Calculated properties

Mn₂Ti₇ (C2/m, no. 12) was studied in OFR2, where its V/N equals 15.2 Å3/atom.
Within MACE-MPA-0 (machine-learned potential), HfNb₂P (Cmcm, no. 63) (external pressure of 15 GPa) is found to have a V/N of 16.2 Å3/atom.
Within PET-OMat-S (machine-learned potential), CoFeNi (Pnma, no. 62) is found to have a V/N of 10.7 Å3/atom.
Within HSE03, AlYZn₂ (Fm3̄m, no. 225) is found to have a V/N of 18.5 Å3/atom.
Within r²SCAN, Cd₄Pb₃S₆Se (R3m, no. 160) is found to have a V/N of 29.6 Å3/atom.
calcium titanate-type magnesium aluminum oxide (+1.2% biaxial strain parallel to (001)) was studied in rigid-ion Morse (force field), where its V/N equals 8.6 Å3/atom. As measured, unstrained MgAl2O4 (Fd-3m) has a volume of 9.45 Å³/atom (diffraction).
Within rev-vdW-DF2, HfSe₆Te₂Zr₃ (P3m1, no. 156) (external pressure of 3 GPa) is found to have a V/N of 24.3 Å3/atom.
Within GGA-PBEsol, MgSe₅Te₂Zn₆ (R3m, no. 160) (-0.8% biaxial strain parallel to (0001)) is found to have a V/N of 24.2 Å3/atom.
BeCd5Te6 (P3m1) (-2.4% biaxial strain in the (11-20) plane) was studied in r²SCAN, where its V/N equals 32.5 Å3/atom.
Within HSE06+D3, C₂H₉N₄O₄P (Cc, no. 9) (external pressure of 1 GPa) is found to have a V/N of 8.5 Å3/atom. Measurements on C2H9N4O4P (Cc) at ambient pressure find a volume of 9.31 Å³/atom (293 K, diffraction).
AgInIrMg (F4̄3m, no. 216) was studied in MACE-MPA-0 (machine-learned potential), where its V/N equals 17.4 Å3/atom.
Within PBEsol+D3, Ga2Al2Se3S (P3m1) (at 2 GPa) is found to have a V/N of 22.3 Å3/atom.